Calculated properties

Crystal; Space group; Case; Method; Remark; Result; lab value
Ta2TiSiC4; P3m1; +2% biaxial strain in the (10-10) plane; HSE06 hybrid DFT; -; "density of states within about 0.2 eV of the Fermi level 0.379 states/eV per atom; energy relative to the unstrained cell 9.771 meV/atom; mean in-plane stress, positive in tension 6.180 GPa"; -
TaNb2MoCo8; P3m1; at 10 GPa; HISS; doubtful: the cell isn't fully relaxed; calculated band gap 0.0 eV; -
Fe9Al2Ga; C2/m; Immm order; GGA-PBEsol; -; volume 11 Å³/atom; -
PdCuPSeS; Cmc21; -; GGA-PBEsol; -; energy of formation -0.4 eV/atom; -
Ge5Si4C3; Pm; -; SevenNet-0 (machine-learned potential); -; energy of formation 0.4 eV/atom; -
W2CoNiAl4; P4mm; -; GGA-PBEsol; -; volume 13 Å³/atom; -
WTa3Te8; P-6m2; -; r2SCAN+rVV10; -; volume 27 Å³/atom; -
HfScCu2Si2; P21/m; -; r2SCAN meta-GGA; -; density of states within about 0.4 eV of the Fermi level 0.411 states/eV per atom; -
Na3SbO4; I-43m; -; HSE06 hybrid DFT; -; calculated band gap 3.9 eV; -
GaAl2As3; P3m1; -; HSE06@PBE; -; calculated smallest direct gap 1.870 eV; -
SrGa2Te4; Cccm; -; GLLB-SC; -; calculated band gap 1.1 eV; SrGa2Te4 (I4/mcm): band gap 0.93 eV (powder, 295 K, diffuse reflectance)
CoNi8; I4/mmm; -; AM05; -; "density of states within about 0.2 eV of the Fermi level 1.393 states/eV per atom; spin polarisation near the Fermi level -76.46 %; largest spin moment on one atom 1.749 μB"; -